CHGNet 0.3.0 (machine-learned potential) predicts that TiMnO<sub>4</sub> (Cmmm) (+2.4% biaxial strain in the (100) plane, other dimensions held) has an E(ε) − E(0) of 13.85 meV/atom and a mean biaxial stress (tension positive) of 8.931 GPa.
r²SCAN+D3(BJ) predicts that In4S3Se3 (P2/m) has an average electron effective mass of 0.27 m_0.
r2SCAN meta-GGA gives Pt<sub>2</sub>Ir<sub>2</sub>GeSi<sub>3</sub> (Pm) an average volume per atom of 15.0 A^3/atom.
DFT (PBE) predicts that hcp Pt (P63/mmc) (+3% biaxial strain in the (0001) plane) has a density of states N(E) averaged over approximately E<sub>F</sub> ± 0.2 eV of 2.389 states/eV per atom, an average electron speed at the Fermi level of 2.819 10⁵ m/s and a mean biaxial stress (tension positive) of 7.604 GPa.
r2SCAN meta-GGA predicts that ordered PbSe<sub>0.2</sub>Te<sub>0.8</sub> (I4/mmm) (remark: doubtful: it includes the strain energy of another functional's geometry) has a formation enthalpy of -0.53 eV atom⁻¹.
DFT (PBE) predicts that PbSc<sub>2</sub>ZnO<sub>6</sub> (P-6m2) (remark: doubtful) has a density of states N(E) averaged over approximately E<sub>F</sub> ± 0.2 eV of 0.107 states/eV per atom.
WC gives Pt4TiSi3 (Pm) a density of states N(E) averaged over approximately E<sub>F</sub> ± 0.2 eV of 0.352 states/eV per atom.
HSE06@PBE predicts that HgPNI<sub>2</sub> (Amm2) has a calculated minimum vertical band gap of 2.103 eV.
DFT (PBE) predicts that TaW<sub>3</sub>S<sub>2</sub>Se<sub>6</sub> (Pm) has a density of states N(E) averaged over approximately E<sub>F</sub> ± 0.4 eV of 0.236 states/eV per atom.
RPBE gives AlGaInN<sub>3</sub> (Cm) (+3% biaxial strain in the (001) plane, other dimensions held) a calculated bandgap of 1.15 eV.
WC gives Ni<sub>7</sub>Fe (Fm-3m) a total magnetic moment per atom of 0.89 Bohr magnetons per atom.
rSCAN predicts that rock-salt sodium fluoride (Fm-3m) (at 8 GPa) has a calculated bandgap of 7.89 eV. Experiment gives NaF (Fm-3m) at ambient pressure a band gap of 11.5 eV (approximate).
r2SCAN meta-GGA predicts that RuMoSr<sub>2</sub>Ba<sub>2</sub>O<sub>8</sub> (Amm2) has a calculated bandgap of 0.29 eV.
PET-OMat-S+D3(BJ) (machine-learned potential) gives Cd4PTe2Br (Pmm2) a formation enthalpy of -0.34 eV atom⁻¹.
LAK predicts that AlYN<sub>2</sub> (P4/mmm) has an average volume per atom of 12.3 A^3/atom.
r2SCAN meta-GGA gives Zn<sub>3</sub>CuO<sub>4</sub> (Cm) a formation enthalpy of -1.34 eV atom⁻¹.
r2SCAN meta-GGA predicts that AgMg<sub>14</sub>Sb (P-6m2) (-1% uniaxial strain along [0001]) has a ⟨ε<sub>⊥</sub>⟩ of 0.197 %.
SevenNet-0 (machine-learned potential) predicts that Cr<sub>4</sub>FeMgO<sub>8</sub> (Imm2) (-1.5% uniaxial strain along [100]) has an average volume per atom of 11.0 A^3/atom.
PBE+D3(BJ) predicts that ordered Ge<sub>0.5</sub>Sn<sub>0.5</sub>O (P4mm) (at 2 GPa) (remark: without LO-TO splitting) has a highest-frequency Γ mode without LO–TO splitting of 482 cm-1.
r2SCAN meta-GGA predicts that thulium orthovanadate (I4<sub>1</sub>/amd) (remark: doubtful) has a harmonic mean of the directional hole effective masses of 7.951 m_0.
HSE06 hybrid DFT predicts that wurtzite indium monoarsenide (P6<sub>3</sub>mc) has a calculated bandgap of 0.24 eV. As measured, InAs (wurtzite, P63mc) has a band gap of 0.44 eV (nanostructure, 300 K, polarized photocurrent spectroscopy).
PET-OMAD-S (machine-learned potential) predicts that ordered W<sub>0.5</sub>Mo<sub>0.5</sub>Al<sub>5</sub> (P312) (-0.5% uniaxial strain along [11-20]) has an average volume per atom of 15.1 A^3/atom.
DFT (PBE) predicts that ordered W<sub>0.5</sub>Mo<sub>0.5</sub>Zn<sub>6</sub> (R-3m) (-4.5% biaxial strain in the (0001) plane, other dimensions held) has a total magnetic moment per atom of 0.02 Bohr magnetons per atom.
HSE06@PBE predicts that wurtzite aluminium antimonide (-2% biaxial strain in the (10-10) plane) has a calculated minimum vertical band gap of 1.303 eV. As measured, unstrained AlSb (F-43m) has a smallest direct gap of 2.3 eV.
PET-OMat-S+D3(BJ) (machine-learned potential) gives Nb<sub>2</sub>TaN<sub>3</sub> (Cm) an average volume per atom of 10.8 A^3/atom.
HSE06 hybrid DFT predicts that 2H-CuGaO2 (P63/mmc) has a calculated bandgap of 2.46 eV. Experimentally, CuGaO2 (phase not stated) has an optical gap of 3.6 eV (direct absorption edge, at F and L points).
DFT (PBE) predicts that ordered PbS<sub>0.5</sub>Se<sub>0.5</sub> (Pmn2<sub>1</sub>) (remark: doubtful: it includes the strain energy of another functional's geometry) has a formation enthalpy of -0.54 eV atom⁻¹.
DFT (PBE) gives AlSc<sub>5</sub>N<sub>6</sub> (P3m1) (on the lattice of In5AlN6) a calculated bandgap of 2.82 eV.
rev-vdW-DF2 predicts that ZrHfSe<sub>3</sub>Te (P3m1) has a formation enthalpy of -1.23 eV atom⁻¹.
DFT-LDA predicts that SnTl<sub>2</sub>Te<sub>3</sub> (C2/m) (+1.2% biaxial strain in the (001) plane) has an E(ε) − E(0) of 1.435 meV/atom and a mean biaxial stress (tension positive) of 0.593 GPa.
SevenNet-l3i5 (machine-learned potential) predicts that NbLiOH<sub>3</sub> (P-1) has a bulk modulus B of 60 GPa.
DFT-LDA gives Sc2Ge2Te5 (P-3m1) (remark: doubtful: it includes the strain energy of another functional's geometry) a formation enthalpy of -0.67 eV atom⁻¹.